Computed values

rhombohedral GeSe [R3m] by PBEsol => lattice constant a 3.915 Å, lattice constant c 9.840 Å, density 5.781 g/cm³, mean distance to the nearest neighbour 2.665 Å, shortest distance between two atoms 2.665 Å [observed: c = 10.01 Å (powder XRD); GeSe (orthorhombic, Pnma): density 5.6 g/cm³ (298 K)]
ordered InSe0.75S0.25 [Cm] by r2SCAN+D3(BJ) => hole mass (harmonic mean over directions) 0.257 m_e
Si3H, 2D sheet by PBEsol => electron affinity 3.78 eV
Mo3S4Se2, iodine replacing sulfur (site 3 of 4) in a sheet, 1/12 substitution by r2SCAN+D3(BJ) (remark: doubtful) => electron affinity 3.95 eV
TiSiN2O [Cc], neutral oxygen vacancy, 40-atom cell, chemical potentials of the pure elements by PBE (remark: doubtful: it includes the strain energy of another functional's geometry) => formation energy 5.29 eV
BaSnPCl [R3m], sheet, 4 layers by LAK (remark: doubtful) => work function 3.34 eV
Mo2Ta2CN (100) [I-4m2], 8.7 Å slab by r2SCAN => density of states within about 0.2 eV of the Fermi level 0.700 states/eV per atom
NiCoFe [P3m1] by EAM (force field) => shear modulus (Hill average) 55.36 GPa, Young's modulus (Hill average) 148.5 GPa, elastic constant C11 273.5 GPa, elastic constant C12 114.4 GPa, elastic constant C13 82.26 GPa, elastic constant C33 297.8 GPa [observed: NiCoFe (alloy, Fm-3m): shear modulus 65 GPa (isotropic average from single-crystal sound velocities), Young's modulus 174 GPa (isotropic average from single-crystal sound velocities)]
MoHfAs2 [Imm2] by PET-OMAD-S (machine-learned potential) => bulk modulus 159 GPa
WMoTe4 [C2/m], sheet, 2 layers by PBE (remark: doubtful) => electron effective mass 0.52 m_e
Al3GaMg2O8 [P1] by r2SCAN => lattice constant a 3.100 Å, lattice constant b 5.375 Å, lattice constant c 8.575 Å
Al2InSb3 [P3m1] by PBEsol+D3 => calculated band gap 0.49 eV
Al2Co (11-20) [P-3m1], 4.1 Å slab by PBEsol => surface energy 1.76 J/m2
schiavinatoite (BNbO4), neutral niobium vacancy, supercell size: 36 atoms by r2SCAN (remark: doubtful: the moment doesn't fit the electron count, so bands are partly filled on this k-mesh) => net spin moment of the cell 2.419 μB, largest spin moment on one atom 0.429 μB
Al2Cu2Ti3 [I4mm], platinum replacing copper (site 2 of 2), 10% Pt substitution by r2SCAN => density of states within about 0.4 eV of the Fermi level 0.642 states/eV per atom
ordered W0.6Mo0.4N [P-6m2], neutral molybdenum vacancy, 40-atom cell, chemical potentials of the pure elements by PBE (remark: doubtful: it includes the strain energy of another functional's geometry) => formation energy -1.05 eV
Au [Fm-3m], (311) surface, 13.8 Å film by PBE => surface energy 0.86 J/m2 [observed: Au (Fm-3m): mean surface energy 1.41 J/m² (near melting point)]
AlBN2 [P3m1], neutral boron vacancy, -1% biaxial strain in the (0001) plane, 36-atom supercell by PBEsol+D3 (remark: doubtful: the moment doesn't fit the electron count, so bands are partly filled on this k-mesh) => net spin moment of the cell 1.149 μB, largest spin moment on one atom 0.111 μB
SnIn2, slab cut parallel to the (001) plane, thickness ≈ 7 Å, indexed as {110} in the underlying tetragonal cell by revPBE => work function 3.88 eV
Sn6CuAu5 [P-3m1], neutral tin vacancy (site 1 of 3), supercell size: 36 atoms by r2SCAN => density of states within about 0.4 eV of the Fermi level 0.341 states/eV per atom
Al2PAs [R3m], (11-20) surface, 9.9 Å film by r2SCAN (remark: doubtful: it includes the strain energy of another functional's geometry) => surface energy 0.94 J/m2
Sn2ZrS4Se2 [Cm] by PBE+D3(BJ) => volume 23.2 Å³/atom
TaN (10-10) [P6_3/mmc], 7.7 Å slab by r2SCAN+SOC (remark: doubtful: it includes the strain energy of another functional's geometry) => surface energy 2.33 J/m2
NbSeTe [Cm], neutral selenium on the tellurium site (site 1 of 3), supercell size: 27 atoms by PBE+D3(BJ) => mean outward shift of the defect site's first shell of neighbours -0.009 Å, largest shift of a host atom 0.032 Å
B1 PbS (110), 4.2 Å slab by r2SCAN => calculated smallest direct gap 2.232 eV [observed: bulk PbS (rocksalt, Fm-3m): smallest direct gap 0.41 eV (300 K)]
Nb2LiNaO6 [R3] by GW (G0W0 from PBE) => calculated band gap 4.62 eV
MoFeSi2 [P2_1] by PBE => magnetic moment 0.17 μB/atom
AlGa2P2As (010) [Cm], 3.9 Å slab by PET-MAD-S 1.6 (machine-learned potential) => surface energy 0.69 J/m2
GeSi2N4 [R3m], neutral Ge-on-Si antisite (6-fold site), 28-atom cell, from the pure elements by PET-OMat-S (machine-learned potential) => formation energy 2.75 eV
Mn2ScS3 [Immm] by PBEsol => density of states within about 0.4 eV of the Fermi level 0.415 states/eV per atom, spin polarisation near the Fermi level -42.88 %, largest spin moment on one atom 4.041 μB, Drude plasma energy (mean over directions) 3.865 eV, resistivity times mean free path, ρλ (mean over directions) 17.09 10⁻¹⁶ Ω m², energy of mixing from ScS and MnS in the Fm-3m structure -17.15 meV/atom
β-BeO, neutral oxygen vacancy, supercell size: 32 atoms by HSE06 => calculated widest gap near the Fermi level 5.771 eV, calculated gap between filled and empty levels 5.771 eV [observed: undoped BeO (wurtzite, P63mc): band gap 10.6 eV]
diamond-cubic Ge [Fd-3m], neutral interstitial hydrogen atom, 32-atom cell, chemical potentials of the pure elements by SevenNet-l3i5 (machine-learned potential) => formation energy 0.82 eV